First-principles data

| Formula | Space group | System | Theory | Remark | ω<sub>max</sub>(Γ) [cm^-1] | measured |
|---|---|---|---|---|---|---|
| ZrGaSi<sub>2</sub> | No. 139 | - | DFT (r2SCAN) | without LO-TO splitting | 287 | - |
| ZrRuSe | No. 216 | lattice parameters set to ZrRuTe values | PET-OMat-S (machine-learned potential) | without LO-TO splitting | 174 | - |
| MgCd4Se5 | R3m | -1.2% biaxial strain in the (0001) plane | DFT (r2SCAN) | without LO-TO splitting | 305 | - |
| NaLiZnSe2 | P3m1 | - | DFT (LDA) | without LO-TO splitting | 401 | - |
| MgZrRhCu | No. 216 | - | DFT (PBEsol) | without LO-TO splitting | 283 | - |
| RuWP<sub>2</sub> | No. 194 | - | DFT (PBEsol) | without LO-TO splitting | 411 | - |
| CdCuO<sub>2</sub> | No. 122 | - | DFT (PBEsol) | without LO-TO splitting | 455 | - |
| Ba<sub>2</sub>RuRhGe<sub>2</sub> | No. 115 | [100] axis strained by +1%, remaining dimensions unchanged | DFT (PBEsol) | without LO-TO splitting | 255 | - |
| Ag<sub>2</sub>CaSiTe<sub>4</sub> | No. 121 | - | DFT (r2SCAN) | without LO-TO splitting | 345 | - |
| BaZnBiF | No. 129 | - | PET-MAD-S 1.6 (machine-learned potential) | without LO-TO splitting | 228 | - |
| SrN3Br | P21/m | on the lattice of SrN3Cl | DFT (PBEsol) | without LO-TO splitting | 2164 | - |
| MoSi2-type Au<sub>2</sub>Al | - | (001) in-plane biaxial strain of -1% | MACE-MPA-0 (machine-learned potential) | without LO-TO splitting | 180 | - |
| La<sub>4</sub>Sc<sub>2</sub>O<sub>9</sub> | No. 156 | - | DFT (PBEsol) | without LO-TO splitting | 656 | - |
| InCl | P63/mmc | - | PET-OMat-S (machine-learned potential) | without LO-TO splitting | 81 | - |
| ZnS | No. 156 | (10-10) in-plane biaxial strain of +1% | DFT (PBEsol) | without LO-TO splitting | 334 | unstrained ZnS (F-43m): highest zone-centre phonon 277.5 cm⁻¹ (16 K, Raman scattering) |
| InSbSSe<sub>2</sub> | No. 156 | - | optPBE-vdW | without LO-TO splitting | 213 | - |
| Hf<sub>2</sub>TiTe<sub>6</sub> | No. 164 | - | rVV10 | without LO-TO splitting | 233 | - |
| LiZnAsO<sub>4</sub> | No. 82 | lattice parameters set to LiZnPO<sub>4</sub> values | DFT (r2SCAN) | without LO-TO splitting | 840 | - |
| Ge6SSeTe4 | P3m1 | - | r2SCAN+rVV10 | without LO-TO splitting | 231 | - |
| Sr<sub>5</sub>CaAg<sub>4</sub>Zn<sub>2</sub> | No. 12 | 4 GPa | SevenNet-0 (machine-learned potential) | without LO-TO splitting | 154 | - |
| Na<sub>2</sub>LiInBr<sub>2</sub>Cl<sub>4</sub> | No. 1 | [100] axis strained by +1.6%, remaining dimensions unchanged | DFT (r2SCAN) | without LO-TO splitting | 265 | - |
| PtO<sub>2</sub> | No. 186 | (0001) in-plane biaxial strain of +1% | rev-vdW-DF2 | without LO-TO splitting | 566 | unstrained PtO2 (α, P-3m1): highest zone-centre phonon 560 cm⁻¹ (Eg, highest of Raman-active modes only, Raman scattering) |
| Ru<sub>2</sub>Cu<sub>2</sub>Zn<sub>3</sub>Cd | No. 69 | (001) in-plane biaxial strain of +1% | DFT (PBEsol) | without LO-TO splitting | 285 | - |
| Ca<sub>2</sub>Pd<sub>3</sub>Cu | No. 166 | - | DFT (PBEsol) | without LO-TO splitting | 252 | - |